Simulation summary

| formula | symmetry | case | method | remark | result | lab value |
|---|---|---|---|---|---|---|
| Be4 Cd1 S5 | I-4m2 | - | DFT-r2SCAN | doubtful | conduction-band effective mass 0.44 m_e | - |
| SrO (strontium oxide) | P6₃/mmc | - | DFT-PBEsol | - | V/N 19.8 Å³ per atom | SrO (Fm-3m): volume = 17.19 Å³/atom (298 K, diffraction) |
| Au1 Cs1 Te1 | Cmcm | - | DFT-r2SCAN | - | average electronic part of the relative permittivity 4.510; orientationally averaged refractive index in the long-wavelength limit 2.124 | - |
| MgV₂O₆ (magnesium metavanadate) | C2/m | -1.6% biaxial strain in the (010) plane | DFT-HSE06 | - | calculated Eg 4.32 eV | - |
| CsKSb2O4 | C2 | - | r2SCAN+rVV10 | - | hole effective mass (harmonic mean over directions) 3.322 m_e | - |
| Ti6Nb2VZn3 | Cmmm | +2.4% biaxial strain in the (001) plane | vdW-DF-cx | - | mean density of states in a window of roughly ±0.4 eV centred on EF 1.289 states/eV per atom; ΔE vs. the undeformed cell 8.750 meV per atom; average of the two in-plane principal stresses (tension taken as positive) 3.615 GPa | - |
| OII-hafnia | - | -3% uniaxial strain along [010] | DFT-r2SCAN | - | longest center-to-vertex distance in the Hf coordination polyhedron 2.501 Å; strain averaged over the two transverse directions 0.771 % | - |
| La1 Pt2 Sr1 Zn2 | P-3m1 | - | WC | doubtful | mean density of states in a window of roughly ±0.2 eV centred on EF 0.610 states/eV per atom | - |
| B19 TiPd | Pmma | +2.4% biaxial strain in the (100) plane | DFT-r2SCAN | - | mean density of states in a window of roughly ±0.2 eV centred on EF 1.059 states/eV per atom; ⟨vF⟩ 3.041 10⁵ m/s; ΔE vs. the undeformed cell 11.46 meV per atom; average of the two in-plane principal stresses (tension taken as positive) 5.000 GPa | - |
| Ca1 La2 O6 V1 | R-3 | - | LC-ωPBE | - | V/N 13.2 Å³ per atom | - |
| Al1 Ga2 N1 P2 | I-4m2 | -3% uniaxial strain along [001] | MS-PBEl | - | ΔE vs. the undeformed cell 5.792 meV per atom; σ_uniaxial (tensile > 0) -3.634 GPa | - |
| GaAl3P3Sb | Pmm2 | - | PET-OMAD-S (machine-learned potential) | - | lowest optical phonon frequency at Γ (imaginary shown as negative) 65.23 cm^-1 | - |
| Ag2 Al3 Hf1 Ni1 Ti2 | Amm2 | - | DFT-PBEsol | without LO-TO splitting | top zone-centre optical mode 317 cm^-1 | - |
| Er1 Fe2 Si2 | I4/mmm | +1% biaxial strain in the (001) plane | DFT-PBEsol | - | V/N 14.5 Å³ per atom | - |
| Nb3 Pd2 | I4/mmm | -3% biaxial strain in the (001) plane | DFT-HSE06 | - | mean density of states in a window of roughly ±0.2 eV centred on EF 0.563 states/eV per atom; ΔE vs. the undeformed cell 36.45 meV per atom; average of the two in-plane principal stresses (tension taken as positive) -12.96 GPa | - |
| Ca1 Hf1 O6 Sb2 | R3 | - | MACE-MPA-0 (machine-learned potential) | - | Hill-averaged shear modulus GH 24.18 GPa; polycrystalline Young's modulus (Hill) 62.11 GPa; c11 114.3 GPa; c12 57.44 GPa; c13 15.20 GPa; c33 63.88 GPa | - |
| Cl4 O1 Os1 Tl1 | C2/m | - | rVV10 | - | mean density of states in a window of roughly ±0.2 eV centred on EF 0.536 states/eV per atom; Hill-averaged shear modulus GH 22.53 GPa; polycrystalline Young's modulus (Hill) 56.43 GPa; Poisson's ratio (Hill) 0.252 | - |
| Cl6 Ge2 Rb1 Tl1 | R3 | - | PET-OMAD-S (machine-learned potential) | - | enthalpy of formation -1.13 eV/atom | - |
| Pt1 Te1 | Cmcm | - | r2SCAN+SOC | - | mean density of states in a window of roughly ±0.2 eV centred on EF 0.422 states/eV per atom; ⟨vF⟩ 7.847 10⁵ m/s | - |
| B4 W1 Y1 | P6/mmm | - | DFT-PBEsol | - | c33 421.1 GPa; c44 226.0 GPa; Drude ħω_p (rms average over x, y and z) 6.073 eV; intraband plasma energy for polarisation parallel to the basal plane 6.538 eV; unscreened plasma frequency along c 5.016 eV; direction-averaged ρλ 10.09 10⁻¹⁶ Ω m² | - |
| As3 P1 Te6 | Pm | - | HSE12s | doubtful: it includes the strain energy of another functional's geometry | formation energy referenced to the R-3m phases of As₂Te₃ and P₂Te₃ -7.417 meV per atom | - |
| Al1 As1 P1 Sc1 | P-4m2 | - | MGGAC | - | hole effective mass (harmonic mean over directions) 1.021 m_e | - |
| Cu2CrScO4 | P2/m | on the lattice of Cu2CrGaO4 | AM05+U | - | max. atomic spin moment ms 2.989 Bohr magnetons | - |
| Al1 Au1 Cd1 S3 | Cm | - | DFT-r2SCAN | - | lowest optical phonon frequency at Γ (imaginary shown as negative) -49.13 cm^-1 | - |
| YScB4 | P6/mmm | - | DFT-PBEsol | - | V/N 10.8 Å³ per atom | - |
| Cs1 F6 K1 Sb1 | P3m1 | - | SevenNet-0 (machine-learned potential) | - | bulk modulus K 16 GPa | - |
| Cs1 Sb1 Te2 | R-3m | - | DFT-r2SCAN | - | mass per unit volume 5.304 g/cc; mean NN distance 3.294 Å; unit cell dimension a 4.533 Å; c lattice constant 26.90 Å; ⟨d⟩ from the Cs site to its 6 NNs 3.827 Å | - |
| ordered Ta₀.₅Nb₀.₅As₀.₅P₀.₅ | Pmm2 | -1% biaxial strain in the (001) plane | SevenNet-l3i5 (machine-learned potential) | without LO-TO splitting | top zone-centre optical mode 350 cm^-1 | - |
| As1 La1 Rh1 | I4₁md | - | DFT-r2SCAN | - | lowest optical phonon frequency at Γ (imaginary shown as negative) 64.40 cm^-1 | - |
| CdSnO₃ (cadmium metastannate) | P2₁/m | -0.75% uniaxial strain along [010] | DFT-r2SCAN | - | longest center-to-vertex distance in the O coordination polyhedron 2.268 Å; strain averaged over the two transverse directions 0.183 % | - |
| Ag2 Cd1 S1 Se3 Si1 | Cm | - | DFT-r2SCAN | - | enthalpy of formation -0.47 eV/atom | - |
| Ag1 Co1 S2 | C2/m | - | PET-OMat-S+D3(BJ) (machine-learned potential) | - | enthalpy of formation -0.42 eV/atom | - |